Computed values

Compound	Space group	measured	Theory	Bulk modulus K calculated with AFQMC [GPa]	AFQMC equilibrium volume [Å³/atom]	Auxiliary-field quantum Monte Carlo correction to the volume [%]
half-Heusler LiMgP	F-43m	-	AFQMC on the volume (with the RPA's size correction)	56.3	17.76	-0.2
LiAgAl2Se4	I-4	-	AFQMC on the volume (with the RPA's size correction)	48.6	23.54	-1.5
magnesium tin oxide (MgSn2O5)	Cmcm	-	AFQMC on the volume (with the RPA's size correction)	152.5	12.90	-0.6
defect chalcopyrite Ga2Se4Zn	-	Ga2Se4Zn (defect stannite, I-42m): bulk modulus 47 GPa (powder, 300 K, high-pressure X-ray diffraction)	AFQMC on the volume (with the RPA's size correction)	47.6	23.68	-2.2
HO2Tl	Pmn2_1	-	AFQMC on the volume (with the RPA's size correction)	119.4	11.08	-1.9
zinc-blende GeSi	F-43m	-	AFQMC on the volume (with the RPA's size correction)	90.2	21.13	-0.8
AlCNSi	P3m1	-	AFQMC on the volume (with the RPA's size correction)	212	10.46	0.7
copper indium aluminum sulfide (Cu2InAlS4)	I-4	-	AFQMC on the volume (with the RPA's size correction)	74.6	19.76	0.1
wurtzite-derived BeN2Si	-	volume 8.36 Å³/atom (diffraction)	AFQMC on the volume (with the RPA's size correction)	235.5	8.37	0.5
Ca2F2O2	C2/m	-	AFQMC on the volume (with the RPA's size correction)	85.3	13.15	1.9
AlCOY	P6_3mc	-	AFQMC on the volume (with the RPA's size correction)	165	13.39	0.1